Simulation summary

LDA run on MnRhCoGe in F-43m, -1% [111] uniaxial strain finished: volume per atom = 12.1 Å³/atom
PBEsol run on LaLi5 in F-43m finished: volume per atom = 22.5 Å³/atom
r2SCAN run on K2TlScCl6 in P4/mmm finished: volume per atom = 33.2 Å³/atom
HSE06 run on Ti3Mo2Al in P4/mmm finished: volume per atom = 15.9 Å³/atom
r2SCAN run on Ti2W2AgCu5 in P4mm finished: volume per atom = 14.1 Å³/atom
LDA run on NbGeC2 in P3m1 finished: volume per atom = 12.7 Å³/atom
HSE06+D3 run on C6H4F8N2O6 in P-1, (100) biaxial strain, ε = +1.6% finished: volume per atom = 11.0 Å³/atom; vs expt.: unstrained C6H4F8N2O6 (P-1): volume = 11.69 Å³/atom (293 K, diffraction)
MACE-MPA-0 (machine-learned potential) run on In3AlNAs3 in P3m1 finished: volume per atom = 24.1 Å³/atom
rev-vdW-DF2 run on Ge3SiC4 in P-6m2 finished: volume per atom = 15.2 Å³/atom
r2SCAN+rVV10 run on ZrMoSe2Te2 in P-3m1 finished: volume per atom = 25.5 Å³/atom
LDA run on rock-salt barium sulfide in Fm-3m, (111) biaxial strain, ε = +1.6% finished: volume per atom = 31.6 Å³/atom; vs expt.: unstrained BaS (Fm-3m): volume = 32.58 Å³/atom (diffraction)
HSE06 run on Fr8HfZrTe8 in Amm2 finished: volume per atom = 54.2 Å³/atom
HSE06 run on Nb5CrN6 in C2/m (remark: not the ground state) finished: volume per atom = 10.3 Å³/atom
r2SCAN run on CrFe4Rh in F-43m, +0.75% biaxial strain in the (001) plane (remark: doubtful) finished: volume per atom = 13.1 Å³/atom
SevenNet-0 (machine-learned potential) run on BaRh2O6 in P-31m finished: volume per atom = 15.4 Å³/atom
SevenNet-l3i5 (machine-learned potential) run on spinel-type lithium molybdate finished: volume per atom = 11.2 Å³/atom; vs expt.: Li2MoO4 (R-3): volume = 13.49 Å³/atom (150 K, diffraction)
PBEsol run on HfZr3O8 in P1, (001) biaxial strain, ε = +1.5% finished: volume per atom = 11.4 Å³/atom
rVV10 run on C4H6O2 in P21/c, at 6 GPa finished: volume per atom = 6.8 Å³/atom; vs expt.: C4H6O2 (P21/c) at ambient pressure: volume = 8.96 Å³/atom (180 K, diffraction)
PBEsol run on VPt5 in P4/mmm finished: volume per atom = 14.6 Å³/atom
HSE06 run on Sr2CuAuIn4 in Amm2 finished: volume per atom = 25.4 Å³/atom
HSE06 run on NaSr4Ta3O12 in Im-3m finished: volume per atom = 13.4 Å³/atom
GFN1-xTB (tight binding) run on Ge7Si in P-4m2 finished: volume per atom = 24.0 Å³/atom
PBEsol run on In4GaAlAs6 in Cm, (001) biaxial strain, ε = -0.8% finished: volume per atom = 26.1 Å³/atom
HSE06 run on CsRbAgSb in P21/m finished: volume per atom = 40.9 Å³/atom
rVV10 run on CdPbO2 in Pmm2, at 8 GPa finished: volume per atom = 15.0 Å³/atom
r2SCAN run on TiNbPd8 in P4/m, at 4 GPa finished: volume per atom = 14.8 Å³/atom
rigid-ion Morse (force field) run on Sc2GeO5 in C2/c, -1% [010] uniaxial strain finished: volume per atom = 12.6 Å³/atom; vs expt.: unstrained Sc2GeO5 (C2/c): volume = 12.69 Å³/atom (diffraction)
PBEsol run on PbSn2HgTe4 in Cmmm finished: volume per atom = 30.6 Å³/atom
LDA run on Mg2SnS4 in I-42m, (100) biaxial strain, ε = +2.4% finished: volume per atom = 24.2 Å³/atom
PET-OMat-S (machine-learned potential) run on ScIr2Cd in Fm-3m finished: volume per atom = 16.9 Å³/atom
SevenNet-l3i5 (machine-learned potential) run on KYFeCl6 in P312 finished: volume per atom = 29.7 Å³/atom
TPSS run on MnPd5Si in P4/mmm, +1.2% biaxial strain in the (001) plane finished: volume per atom = 15.1 Å³/atom